First-principles data

Compound & Space group & Case & Theory & Remark & Volume [Å³ per atom] & experimental value \\
\hline
MgScAgNi & F-43m & - & r2SCAN+rVV10 & - & 16.6 & - \\
TiWAl & Fmm2, No. 42 & - & r²SCAN & - & 15.9 & - \\
CaFeCoP$_{2}$ & I$\bar{4}$m2, No. 119 & - & HSE06 & - & 13.6 & - \\
Pb2Ge3C & Cm & at 2 GPa & HSE06 & - & 23.1 & - \\
CaAu2Ag2 & I4/mmm & - & r²SCAN & - & 21.3 & - \\
ordered In$_{0.125}$Al$_{0.875}$N & P3m1, No. 156 & - & r²SCAN & - & 11.0 & - \\
Sr$_{3}$ZnN$_{2}$O & P4/mmm, No. 123 & - & revTPSS & - & 18.5 & - \\
V2CdCl6 & C2/m & - & r2SCAN+D3(BJ) & not the ground state & 22.7 & - \\
IrOCl & P3m1, No. 156 & - & r2SCAN+D3(BJ) & - & 14.4 & - \\
Na$_{2}$SrPbI$_{6}$ & R3, No. 146 & - & PBEsol & - & 40.6 & - \\
beta-gallium monosulfide & - & +1% uniaxial strain along [11-20] & SevenNet-0+D3(BJ) (machine-learned potential) & - & 21.3 & unstrained GaS (P63/mmc): volume = 21.57 Å³/atom (diffraction) \\
anatase titanium(IV) oxide & - & - & GFN1-xTB (tight binding) & - & 10.2 & volume = 11.37 Å³/atom (298 K, diffraction) \\
RuSn$_{2}$ & I4/mcm, No. 140 & - & PBEsol & - & 19.2 & volume = 19.37 Å³/atom (diffraction) \\
RhAsO4 & Cmmm & - & HSE06 & - & 9.7 & - \\
KNa$_{2}$N$_{9}$ & C2/m, No. 12 & - & r²SCAN & - & 15.9 & - \\
ScBr$_{2}$Cl & P1, No. 1 & - & HSE06+D3(BJ) & - & 27.8 & - \\
K$_{2}$ThCu$_{2}$S$_{4}$ & C2/m, No. 12 & - & r²SCAN & - & 23.2 & - \\
TiW$_{3}$ & P2/m, No. 10 & - & r²SCAN & - & 15.9 & - \\
zinc-blende ZnS & F-43m & +2% uniaxial strain along [110] & PET-MAD-S 1.6 (machine-learned potential) & - & 19.7 & unstrained ZnS (F-43m): volume = 19.78 Å³/atom (diffraction) \\
TiAlSe & P4/nmm & - & HSE06 & - & 17.2 & - \\
rocksaline MgMoN$_{2}$ & - & -1.5% biaxial strain in the (10-10) plane & optB88-vdW & - & 9.5 & unstrained MgMoN2 (P63/mmc): volume = 9.68 Å³/atom (298 K, diffraction) \\
GeSi$_{2}$ & P3m1, No. 156 & - & HISS & - & 20.7 & - \\
monoclinic Cu$_{2}$SiS$_{3}$ & Cc, No. 9 & - & LDA & - & 16.7 & - \\
Na$_{4}$H$_{2}$O$_{2}$BrCl & Pm, No. 6 & - & PBEsol & - & 15.8 & - \\
Mg2Cd2Zn2SO5 & C2 & - & PBEsol & - & 14.4 & - \\
Al$_{2}$BAs$_{3}$ & I$\bar{4}$m2, No. 119 & +1.5% biaxial strain in the (001) plane & PET-OMAD-S+D3(BJ) (machine-learned potential) & - & 19.4 & - \\
ScPdCoIn & F$\bar{4}$3m, No. 216 & - & PBEsol & - & 15.8 & - \\
NiPtBr$_{6}$ & R$\bar{3}$, No. 148 & - & PBEsol & not the ground state & 23.6 & - \\
Mg$_{3}$Pt$_{2}$CuGa$_{3}$ & P$\bar{6}$2m, No. 189 & - & HSE06 & - & 16.5 & - \\
Sr3Ca3GeO8 & C2/m & - & PET-OMat-S+D3(BJ) (machine-learned potential) & - & 15.4 & - \\
SiGe4C & P3m1 & +1.5% uniaxial strain along [1-100] & PET-MAD-S 1.6 (machine-learned potential) & - & 18.8 & - \\
Ag2BeBr4 & #121 & - & PBEsol & - & 28.1 & - \\